Formula; Symmetry; System; Theory; Remark; Result; expt.
GeMgO2; P21/m; -; PBEsol; -; "orientationally averaged electronic relative permittivity εr,∞ 4.681; orientationally averaged refractive index in the long-wavelength limit 2.163"; -
Sr4AlVO8; C2/m; -; PBE; -; incompressibility 121 GPa; -
LiNbO3-type MgTiO3; R3c; -; PBEsol; -; cell volume per atom 10 Å3/atom; MgTiO3 (R-3): volume 10.25 Å³/atom (diffraction)
Ba2ZrSnO6; P4/mmm; ε_[001] = -3%, uniaxial; PBE; -; orientationally averaged effective hole mass (harmonic average) 1.117 m_e; -
O3-KCrS2; -; (0001)-layered antiferromagnetic order; r²SCAN; -; cell volume per atom 20 Å3/atom; KCrS2 (R-3m): volume 19.99 Å³/atom (diffraction)
GaBNAs; P-6m2; ε_[11-20] = +2%, uniaxial; PET-OMAD-S+D3(BJ) (machine-learned potential); -; cell volume per atom 15 Å3/atom; -
Cd3SeTe2; C222; (100) plane strained biaxially by -1.5%; bond-order (force field); doubtful: it relaxed to a cell whose proportions differ from the given one's by over 8%; cell volume per atom 28 Å3/atom; -
GeSi2O6; C2; -; PBEsol; -; CBM effective mass 0.52 m_e; -
Ni3AgCu2Sn2; Pmm2; (001) plane strained biaxially by +2.4%; PBE; -; cell volume per atom 15 Å3/atom; -
chalcopyrite InGaP2; I-42d; +3% biaxial strain in the (001) plane; PET-OMAD-S (machine-learned potential); -; "strain energy 11.59 meV/atom; mean in-plane stress σ∥ (positive = tensile) 2.666 GPa"; -
TiSiO4; F-43m; +0.75% biaxial strain in the (001) plane; PBE; -; cell volume per atom 21 Å3/atom; -
LiHV2O6; R3; -; r²SCAN; -; cell volume per atom 9 Å3/atom; -